Q: What does PBE give for TaVN2 (P3m1)?
A: The formation energy per atom is -0.81 eV per atom.

Q: What does PBE give for Bi2AlFeO6 (Cm) (same cell size and shape as Bi2RuFeO6)?
A: The magnetic moment per atom is 0.48 μB/atom.

Task: estimate the PET-MAD-S 1.6 (machine-learned potential) result for zincblende InP.
Answer: bulk modulus K 64 GPa
In the lab, it shows a bulk modulus of 71.1 GPa.

Q: What does SevenNet-l3i5 (machine-learned potential) give for MgHfInC (P-6m2)?
A: The formation energy per atom is -0.31 eV per atom.

Task: estimate the HSE06 result for Cs2LiGaCl6 (R-3m).
Answer: computed VBM–CBM gap 4.61 eV

Task: estimate the PBE+D3(BJ) result for WS2 (P63/mmc) (+1.5% isotropic strain within the (0001) plane) (remark: without LO-TO splitting).
Answer: highest-frequency Γ mode without LO–TO splitting 431 cm-1
When WS2 (P63/mmc) is measured, the highest zone-centre phonon is 438 cm⁻¹ (at 300 K, by infrared reflectance, on a pressed pellet).

Q: What does PET-OMat-S (machine-learned potential) give for AuCo2BiO4 (C2/m) (under biaxial strain of -3% in the (001) plane, other dimensions fixed)?
A: The E(ε) − E(0) is 29.41 meV per atom and the direction-averaged in-plane stress σip (positive for tension) is -13.46 GPa.

Q: What does PET-OMat-S (machine-learned potential) give for MnFePt6 (P4/mmm)?
A: The isotropic shear modulus μ (Hill approximation) is 77.53 GPa, the isotropic Young's modulus in the Voigt–Reuss–Hill (VRH) scheme is 205.3 GPa, the elastic modulus C11 is 263.1 GPa, the elastic modulus C12 is 161.0 GPa, the elastic modulus C13 is 159.2 GPa and the elastic modulus C33 is 262.2 GPa.

Q: What does PBEsol give for MnP-type PdGe (Pnma) (-1% isotropic strain within the (010) plane)?
A: The a is 5.652 angstrom, the lattice parameter b is 3.632 angstrom, the cell length c is 6.137 angstrom, the calculated density is 9.440 g/cm3, the average nearest-neighbor distance is 2.478 angstrom and the minimum first-shell distance around Pd is 2.478 angstrom.
Experiment gives PdGe (Pnma) a = 5.782, b = 3.481, c = 6.259 Å (diffraction, on the paper's own axes).

Q: What does PBEsol give for ordered CdTe0.5S0.5 (P-4m2)?
A: The a is 4.353 angstrom, the cell length c is 6.116 angstrom, the calculated density is 5.510 g/cm3 and the average nearest-neighbor distance is 2.612 angstrom.

Task: estimate the LDA result for cubic perovskite NaTaO3 (at a pressure of 16 GPa).
Answer: computed VBM–CBM gap 2.35 eV
In the lab, NaTaO3 (perovskite, Pnma) at ambient pressure shows a band gap of 4.0 eV (approximate).

Task: estimate the PBE+U result for Ca2CrV2O9 (P21).
Answer: a 7.947 angstrom, lattice parameter b 5.904 angstrom, cell length c 8.524 angstrom and ∠(a, c) of the conventional cell 111.1 degrees

Q: What does Stillinger-Weber (force field) give for wurtzite CdS (P63mc) (uniaxial strain ε = +3% along [11-20])?
A: The lowest zone-centre optic mode frequency (negative when imaginary) is 95.18 cm-1.

Q: What does HSE06 give for ordered LiCl0.75Br0.25 (R-3m)?
A: The computed VBM–CBM gap is 6.30 eV.

Q: What does TPSS give for ScTaBO (P-6m2) (remark: doubtful: it includes the strain energy of another functional's geometry)?
A: The formation energy per atom is -1.24 eV per atom.

Q: What does PBE+U give for Cr2RhP2O10 (P21/c)?
A: The a is 6.481 angstrom, the lattice parameter b is 7.417 angstrom, the cell length c is 7.326 angstrom and the ∠(a, c) of the conventional cell is 91.20 degrees.